First-principles data

DFT (PBEsol) predicts that BaAlGe (I41md, #109) has an energy of formation of -0.44 eV per atom.

r2SCAN meta-GGA gives calcite-type CdCO3 an energy of formation of -1.52 eV per atom. In the lab, CdCO3 (R-3c) shows a formation enthalpy of -750.6 kJ/mol (otavite, 298 K).

DFT (PBEsol) predicts that B20 PtGa has an energy of formation of -0.66 eV per atom. When it is measured, the formation enthalpy is -0.5939 eV/atom (298 K, direct synthesis calorimetry).

r2SCAN meta-GGA predicts that rock-salt TiN (Fm-3m) has an energy of formation of -1.95 eV per atom. In experiments on it, the formation enthalpy is -338 kJ/mol, or -1.752 eV/atom (fcc).

DFT (PBEsol) gives ZnS (P63/mmc, #194) an energy of formation of -0.53 eV per atom. In the lab, ZnS (sphalerite, F-43m) shows a formation enthalpy of -202.9 kJ/mol (298 K).

DFT-LDA gives PbS2 (P42/mnm, #136) an energy of formation of -0.02 eV per atom.

AM05 predicts that CdSe (P63/mmc, #194) has an energy of formation of -0.47 eV per atom. In the lab, CdSe (α, P63mc) shows a formation enthalpy of -142.3 kJ/mol, or -0.7374 eV/atom (298.15 K, third law evaluation, transpiration vapour pressure).

SevenNet-0 (machine-learned potential) predicts that PbTiSe3 (P4mm, #99) has an energy of formation of -0.81 eV per atom.

DFT (PBEsol) gives MgPb3S4 (Pm-3m, #221) an energy of formation of -0.68 eV per atom.

DFT (PBEsol) gives RuB2-type OsB2 an energy of formation of -0.23 eV per atom.

DFT (PBE) predicts that Ta2Re3 (R-3m, #166) (remark: doubtful: it includes the strain energy of another functional's geometry) has an energy of formation of -0.19 eV per atom.

RPBE predicts that IrPtAg2 (P4/mmm, #123) has an energy of formation of 0.32 eV per atom.

WC gives ZrWC (P3m1, #156) an energy of formation of -0.39 eV per atom.

r2SCAN meta-GGA predicts that CoCuAl2 (Fm-3m, #225) has an energy of formation of -0.33 eV per atom.

DFT (PBEsol) predicts that AgAuS (Cmcm, #63) has an energy of formation of 0.05 eV per atom.

DFT (PBE) predicts that TiZr2NbN4 (P-6m2, #187) (remark: doubtful: it includes the strain energy of another functional's geometry) has an energy of formation of -1.70 eV per atom.

DFT (PBEsol) gives Na3Sc2InS6 (C2/m, #12) an energy of formation of -1.47 eV per atom.

r2SCAN meta-GGA predicts that In2GaAs2Sb (I-4m2, #119) has an energy of formation of -0.31 eV per atom.

r2SCAN meta-GGA predicts that ordered Ta1.5Nb0.5C (P3m1, #156) has an energy of formation of -0.70 eV per atom.

DFT (PBEsol) gives RuMg (P-6m2, #187) an energy of formation of 0.23 eV per atom.

PET-OMAD-S (machine-learned potential) predicts that B2 RhIn has an energy of formation of -0.43 eV per atom.

DFT (PBEsol) gives TaTi2C3 (P-3m1, #164) an energy of formation of -0.89 eV per atom.

r2SCAN meta-GGA predicts that MoRu2Al (Fm-3m, #225) (remark: doubtful: it includes the strain energy of another functional's geometry) has an energy of formation of -0.35 eV per atom.

r2SCAN+rVV10 predicts that wurtzite BN (remark: doubtful: it includes the strain energy of another functional's geometry) has an energy of formation of -1.41 eV per atom. Experimentally, it has a formation enthalpy of -262 kJ/mol, or -1.36 eV/atom (w-BN (wurtzitic), 298 K, derived from measured w-BN to h-BN transformation enthalpy, differential scanning calorimetry).

PW91 gives RhPtAgAl3 (P4mm, #99) (remark: doubtful: it includes the strain energy of another functional's geometry) an energy of formation of -0.68 eV per atom.

LAK predicts that AgCuI2 (I4/mcm, #140) (remark: doubtful: it includes the strain energy of another functional's geometry) has an energy of formation of -0.05 eV per atom.

DFT (PBE) predicts that Sr5Pb3 (I4/mmm, #139) has an energy of formation of -0.33 eV per atom.

DFT (PBEsol) predicts that AlMoC2 (P-6m2, #187) has an energy of formation of 0.20 eV per atom.

DFT (PBEsol) predicts that HfTi2N3 (I4/mmm, #139) has an energy of formation of -1.88 eV per atom.

MACE-MPA-0 (machine-learned potential) predicts that CoNiSi4 (P4/mmm, #123) has an energy of formation of -0.45 eV per atom.

r2SCAN+SOC gives NbMoN2 (P63/mmc, #194) an energy of formation of -0.89 eV per atom.

DFT (PBEsol) gives CaTa2O6 (P-31m, #162) an energy of formation of -3.07 eV per atom.